DFT results

* coesite (SiO2) (C2/c), -1% biaxial strain in the (100) plane: mBJ average electron effective mass 0.53 mₑ [experiment: SiO2 (amorphous): electron mass = 0.5 m_e (film, tunnelling effective mass, thermally grown thin oxide, Fowler-Nordheim tunnelling)]
* monoclinic Ag2CO3: TASK average electron effective mass 0.75 mₑ
* monoclinic C10H10Fe (P2_1/c): HSE06+D3 average electron effective mass 2.83 mₑ
* cubic Na3VTe4 (P-43m): PBEsol average electron effective mass 2.49 mₑ
* C6I6 (P21/c), -2.25% biaxial strain in the (001) plane: rVV10 average electron effective mass 0.56 mₑ
* C4H10N2S4 (P21/c), +4.5% shear strain between [010] and [001]: LDA average electron effective mass 1.32 mₑ
* anatase TiO2 (I4_1/amd), applied [001]–[100] shear of +2.25%: BLYP average electron effective mass 0.61 mₑ [experiment: unstrained TiO2 (anatase, I41/amd): electron mass = 1 m_e (smallest effective mass, slightly oxygen-deficient)]
* rhombohedral Na2LiAg3C6 (R32): PBEsol average electron effective mass 0.40 mₑ
* triclinic C14H18Br2N2Pd (P-1), pressure: 4 GPa: rVV10 average electron effective mass 3.46 mₑ
* Tl2MnSiS4 (I-42m): r2SCAN average electron effective mass 0.32 mₑ
* beta-BiNbO4, ε_biax = +1% in the (010) plane, all other strains zero: r2SCAN average electron effective mass 1.16 mₑ
* cubic LiLuPdGe (F-43m): HSE06 average electron effective mass 0.28 mₑ
* trigonal Mg3Cd3S4Se2 (P3m1): GLLB-SC average electron effective mass 0.23 mₑ
* tetragonal CaCdMo2O8 (I-4): vdW-DF-C09 average electron effective mass 1.10 mₑ
* tetragonal Ti2RuNiBi2 (I-42d), ε_biax = +1.6% in the (001) plane, all other strains zero: r2SCAN average electron effective mass 0.96 mₑ
* orthorhombic MgScNO (Pbcm), pressure: 6 GPa: TASK average electron effective mass 0.68 mₑ
* triclinic In4Hf2SnO12 (P1): PBEsol average electron effective mass 0.26 mₑ
* hexagonal Rn (P6_3/mmc): r2SCAN+D3(BJ) average electron effective mass 0.32 mₑ
* Rb2LiAuH6 (I4/mmm), -1% uniaxial strain along [100]: r2SCAN (remark: doubtful: two programs disagree under PBEsol) average electron effective mass 0.96 mₑ
* rhombohedral Rb3K2LiSb2 (R-3m): mBJ average electron effective mass 0.25 mₑ
* θ-Al2O3, uniaxial strain ε = +2.4% along [100]: r2SCAN average electron effective mass 0.39 mₑ
* tetragonal Bi2O2Se (I4/mmm), uniaxial strain ε = -2.4% along [100]: HSE06 average electron effective mass 0.19 mₑ [experiment: unstrained Bi2O2Se (I4/mmm): electron mass = 0.37 m_e (along c)]
* monoclinic PbC2O4 (C2/c): rev-vdW-DF2 average electron effective mass 2.53 mₑ
* hexagonal AgHF2 (P6_3/mmc), (0001) plane strained biaxially by +1.6%: HISS average electron effective mass 0.61 mₑ